Formula, Space group, System, Theory, Remark, Result, lab value
InGaN2, Cm, -1.5% uniaxial strain along [100], GGA-PBE, -, reciprocal of the direction-averaged inverse hole effective mass 0.135 m_e; E_strain 1.947 meV atom⁻¹; σ_uniaxial (tensile > 0) -2.910 GPa, -
β-N4Si3, "P6_3/m, No. 176", initial space group P63/m, PET-OMat-S+D3(BJ) (machine-learned potential), -, V/N 10.4 Å³ per atom, "volume 10.39 Å³/atom (150 K, diffraction)"
Hg4SSeTe2, "P-42m, No. 111", -, PET-OMat-S (machine-learned potential), without LO-TO splitting, highest-frequency Γ mode without LO–TO splitting 202 1/cm, -
AuMgPbY, "F-43m, No. 216", -, AM05, -, V/N 22.7 Å³ per atom, -
BaNiOSe, "Cmcm, No. 63", "+1% [100] uniaxial strain, lateral dimensions fixed", GGA-PBE, -, ⟨dNN⟩ 2.290 angstrom; shortest center-to-vertex distance in the Se coordination polyhedron 2.363 angstrom; maximum first-shell bond length around selenium 2.363 angstrom, -
Cl6CsLi4Rb, "C2/m, No. 12", -, GGA-PBEsol, -, calculated lowest direct band-gap energy E_dir 5.330 eV, -
InAl3As4, Amm2, -, LDA, doubtful: it includes the strain energy of another functional's geometry, formation energy per atom -0.39 eV atom⁻¹, -
α-Ge3N4, -, -, SevenNet-0 (machine-learned potential), -, V/N 12.8 Å³ per atom, -